DFT results

Within r2SCAN, hexagonal MgB2(11-22) surface is found to have an E_surf of 2.0 J m⁻².
Sr2BiRhO6(111) surface (C2/m) was studied in r2SCAN, where its E_surf equals 0.9 J m⁻².
Within PBEsol, Os2Ge3 (Pbcn) (temperature: 300) is found to have a largest principal value of the PBEsol BTE lattice thermal conductivity tensor at room temperature of 4.54 W/m·K, an average κL at room temperature without isotope scattering (PBEsol, phonon BTE) of 3.93 W/m·K, a τ_4ph⁻¹/τ_tot⁻¹ of heat-carrying modes (300 K, BTE, PBEsol) of 4.9 %, a mean free path at which the normalised cumulative κph reaches 0.5 at room temperature in PBEsol BTE calculations of 59.5 nm, a κL along a at room temperature (PBEsol, phonon BTE) of 3.35 W/m·K and a BTE-calculated LTC parallel to the b axis at room temperature using the PBEsol functional of 3.74 W/m·K.
Cu2Al2Se3S (C2) was studied in r2SCAN+rVV10, where its formation energy equals -0.8 eV atom⁻¹.
SrCaTl (Pnma) was studied in r2SCAN, where its cell volume per atom equals 36 Å³/atom.
Within r2SCAN, KNa3Hf2O6 (P63/mcm) is found to have an incompressibility of 81 GPa.
Bi2CdO2Se2 (P-4m2) (temperature: 900, bands: hse06, carriers: electrons, doping: 19) was studied in perturbation theory (r2SCAN), where its ε∞ (AMSET input) equals 9.2.
Y3ZrO6(10-11) surface (R-3) was studied in r2SCAN+rVV10 (remark: may be polar), where its E_surf equals 1.3 J m⁻².
half-Heusler HfPdSn (F-43m) was studied in phonons at Γ and the response to a field (r2SCAN), where its static relative permittivity supplied to AMSET equals 21.3 and its effective POP energy equals 24 meV.
When GaTe (P63/mmc) is measured, the smallest direct gap is 1.45 eV (film, optical transmission). ε-GaTe was studied in r2SCAN, where its calculated minimum direct band gap equals 1.22 eV.
Mg2HgZn2Se5 (I-4m2) was studied in r2SCANh, where its formation energy equals -1.0 eV atom⁻¹.
Within B3LYP, Cd4BeTe5 (I-4) is found to have a calculated energy gap of 1.9 eV.
Within r2SCAN+rVV10, Ba4P2O (Cmce) is found to have a net magnetization of 0.0 μ_B/atom.
Dy(HCO2)3 (R3m) was studied in HSE06 (remark: 4f levels left out), where its calculated minimum direct band gap equals 5.84 eV and its calculated band gap with SOC equals 5.84 eV.
Within r2SCAN, La7Pd3 (P63mc) is found to have a formation energy of -0.5 eV atom⁻¹.
Zn2Ga2Ti2O9 (C2/m) (NSP calculation) was studied in r2SCAN+U, where its density equals 5.20 g/cc.
Na2Cu5Si4O14 (P-1) was studied in Boltzmann equation in r2SCAN+U (remark: without scattering by spins), where its ratio of maximum to minimum directional lattice thermal conductivity at room temperature from the Boltzmann transport equation with r2SCAN+U equals 3.90, its smallest principal value of the lattice thermal conductivity tensor at room temperature from the Boltzmann transport equation with r²SCAN+U equals 1.87 W/m·K and its r2SCAN+U direction-averaged lattice thermal conductivity κL at room temperature equals 5.30 W/m·K.
Within r2SCAN+rVV10, Hg2Ge2Sb3P (C2) is found to have a thermal-conductivity-weighted median phonon mean free path at room temperature from r2SCAN BTE calculations of 9.2 nm and a relative weight of four-phonon processes in the scattering of heat-conducting phonons at room temperature (r2SCAN Boltzmann transport) of 26.9 %.
In the lab, LaGeBO5 (P31) shows a volume of 12.23 Å³/atom (diffraction). Within HSE06, LaGeBO5 (P31) is found to have a cell volume per atom of 12 Å³/atom.
Nb2CuAl3 (R-3m) was studied in a search for other structures (r2SCAN, from learned potentials' guesses), where its relative energy of the lowest competing CSP structure (this crystal = 0) equals -9 meV atom⁻¹.
Within r2SCAN with the coupling to phonons, cubic perovskite BaNbO3 (Pm-3m) is found to have an electronic specific heat coefficient γ calculated with r2SCAN of 3.53 mJ/(mol K²).
Within r2SCAN, the (110) surface of Sr2GaSbO6 (I4/m) is found to have an E_surf of 1.4 J m⁻².
Within HSE06, DyInO3 (P63cm) (remark: 4f levels left out) is found to have a calculated minimum direct band gap of 3.79 eV.
Within r2SCAN, from the Fermi surface, perovskite Sc3AlN is found to have an average unscreened plasma frequency of 3.09 eV.
Cu2InBSe4 (I-4) was studied in PBEsol, with the gap widened to HSE06's, where its electronic dielectric constant with a scissor shift to the HSE06 band gap equals 8.6 and its ε_static (Eg widened to the HSE06 value) equals 11.2.
AgZn3InS5 (P1) was studied in AMSET without the carriers' screening of phonons (r2SCAN's bands fitted to HSE06's, with spin-orbit coupling), where its μn at 900 K from AMSET equals 45 cm²/Vs, its AMSET-calculated power factor (PF) at 900 K, maximised over electron concentration equals 4.3 μW/(cm K²), its AMSET-predicted Seebeck coefficient α at 900 K for 10¹⁹ cm⁻³ electron doping equals -241 uV/K, its maximum figure of merit zT under electron doping at 900 K using an assumed lattice thermal conductivity equals 0.31, its AMSET electron mobility along the second-best axis at 900 K equals 45 cm²/Vs and its electron POP scattering rate at 900 K (undoped crystal) equals 154.3 per ps.
Within r2SCAN, half-Heusler NbFeSb(110) surface (NSP calculation) is found to have an E_surf of 2.1 J m⁻².
Within r2SCAN, Cu3Se2S (Cmcm) is found to have a formation energy of -0.2 eV atom⁻¹.
Ho2TeSe2 (Fddd) (temperature: 300) was studied in HSE06, where its κL,c (300 K, BTE, HSE06) equals 2.19 W/m·K.
GaCr(BO3)2 (R-3) was studied in Boltzmann equation in r2SCAN+U (remark: without scattering by spins), where its ratio of maximum to minimum directional lattice thermal conductivity at room temperature from the Boltzmann transport equation with r2SCAN+U equals 1.12, its smallest principal value of the lattice thermal conductivity tensor at room temperature from the Boltzmann transport equation with r²SCAN+U equals 22.14 W/m·K and its r2SCAN+U direction-averaged lattice thermal conductivity κL at room temperature equals 23.84 W/m·K.
Measurements on GdAlO3 (Pnma) find an ordered moment of 6.1 μB (for Gd, below 0.83 of the Néel temperature, neutron diffraction). Within r2SCAN, orthorhombic GdAlO3 is found to have a largest atomic magnetic moment of 6.86 μ_B, a magnetic polarization J of 0.00 T and a FM stabilisation energy against the most favourable competing order of -2 meV per magnetic atom.
Ra5Ga6O14 (Cmc21) was studied in r2SCAN, harmonic, where its r2SCAN frequency of the lowest optical mode at Γ (negative values denote imaginary frequencies) equals -7 cm-1, its highest q = 0 phonon frequency from the analytic part of the r2SCAN dynamical matrix equals 739 cm-1, its r2SCAN minimum phonon frequency ω_min over cell-doubling modes (< 0 if imaginary) equals 4 cm-1 and its ω_max (r2SCAN) equals 745 cm-1.